Simulation summary

DFT-HSE06 run on tetragonal BaSrCa2Sb2O (space group I4mm, no. 107) finished: theoretical direct band gap = 1.263 eV, hole eff. mass (directional harmonic avg.) = 0.262 m_0
HSE06+D3 run on monoclinic C13H10N4Te5 (space group C2, no. 5) finished: theoretical direct band gap = 2.075 eV
HSE06+D3 run on monoclinic C6H4BrNO (space group P21, no. 4) finished: theoretical direct band gap = 2.560 eV
sX-LDA run on Al2Ti2O7 (space group C2/c) finished: theoretical direct band gap = 5.442 eV
DFT-PBEsol run on monoclinic CuAgAl2S3Te (space group Cm, no. 8) finished: theoretical direct band gap = 0.924 eV
DFT (LDA) run on zinc blende MgTe finished: theoretical direct band gap = 2.389 eV; vs experiment: band gap 3.4 eV (zincblende, direct, low temperature)
r2SCAN+rVV10 run on triclinic C52H46Se4 (space group P-1, no. 2) finished: theoretical direct band gap = 1.988 eV
PBEsol+U run on hexagonal CdZnSSe (space group P63mc, no. 186), -2% isotropic strain within the (10-10) plane finished: theoretical direct band gap = 1.159 eV; vs experiment: Cd0.5Zn0.5S0.5Se0.5 (wurtzite, P63mc): band gap 2.45 eV (film, 300 K, optical transmission)
PBE0 run on monoclinic BClBrI (space group P21/m, no. 11), +1% isotropic strain within the (010) plane finished: theoretical direct band gap = 5.442 eV
RS-DDH run on monoclinic C7H8N4S (space group P21, no. 4), -2% isotropic strain within the (001) plane finished: theoretical direct band gap = 5.108 eV
DFT-HSE06 run on chalcopyrite ZnGeP2, -0.5% isotropic strain within the (110) plane finished: theoretical direct band gap = 2.038 eV, hole eff. mass (directional harmonic avg.) = 0.250 m_0, strain energy per atom = 0.564 meV per atom, direction-averaged in-plane stress σ_ip (positive for tension) = -0.929 GPa; vs experiment: unstrained ZnGeP2 (I-42d): hole mass 0.5 m_e (260 to 430 K, transport); unstrained ZnGeP2 (chalcopyrite, I-42d): smallest direct gap 2.37 eV (300 K, A transition, pseudodirect material)
mBJ run on monoclinic KBe2F5 (space group C2, no. 5), +0.5% uniaxial deformation along [001] finished: theoretical direct band gap = 12.39 eV
DD-r2SCANH run on triclinic LiBaSbICl5 (space group P1, no. 1) finished: theoretical direct band gap = 4.728 eV
DFT-HSE06 run on rhombohedral KInO2 (space group R-3m, no. 166), in the unit cell of KPrO2 finished: theoretical direct band gap = 2.788 eV
DFT-HSE06 run on K2CdSiTe4 (space group I-42m), +3% biaxial strain in the (110) plane, other dimensions held finished: theoretical direct band gap = 2.021 eV, strain energy per atom = 8.520 meV per atom, direction-averaged in-plane stress σ_ip (positive for tension) = 1.257 GPa
B1WC run on monoclinic Cd5HgS3TeSe2 (space group Cm, no. 8), -2.4% isotropic strain within the (001) plane finished: theoretical direct band gap = 0.921 eV
GW (G0W0 from PBEsol) run on tetragonal Ba2GaNbO6 (space group P4/mmm, no. 123), -0.8% uniaxial deformation along [100] finished: theoretical direct band gap = 2.764 eV
DFT-HSE06 run on rhombohedral SrPb2Br6 (space group R-3m, no. 166), in the unit cell of CaPb2Br6 finished: theoretical direct band gap = 3.500 eV
DFT-HSE06 run on tetragonal PbSnO3 (space group I4/mcm, no. 140), +1.5% equibiaxial strain in (001), other strain components zero finished: theoretical direct band gap = 3.270 eV, strain energy per atom = 6.198 meV per atom, direction-averaged in-plane stress σ_ip (positive for tension) = 5.122 GPa; vs experiment: unstrained PbSnO3 (Fd-3m): band gap 2.8 eV (powder, UV-vis diffuse reflectance)
DFT-HSE06 run on BaNiF6 (space group R-3m), +1.5% biaxial strain in the (0001) plane finished: theoretical direct band gap = 4.003 eV, hole eff. mass (directional harmonic avg.) = 3.651 m_0, strain energy per atom = 1.130 meV per atom, direction-averaged in-plane stress σ_ip (positive for tension) = 1.287 GPa
DFT-HSE06 run on orthorhombic Li2SnO3 (space group Cmc21, no. 36) finished: theoretical direct band gap = 3.764 eV
DFT-HSE06 run on GaAlSe2 (space group I4/mcm), +1% biaxial strain in the (001) plane finished: theoretical direct band gap = 0.739 eV, strain energy per atom = 0.828 meV per atom, direction-averaged in-plane stress σ_ip (positive for tension) = 0.595 GPa
rev-vdW-DF2 run on monoclinic TeAsI (space group C2/m, no. 12) finished: theoretical direct band gap = 0.808 eV
TASK run on cubic PbTi2SnO6 (space group Fm-3m, no. 225), at a pressure of 2 GPa finished: theoretical direct band gap = 1.837 eV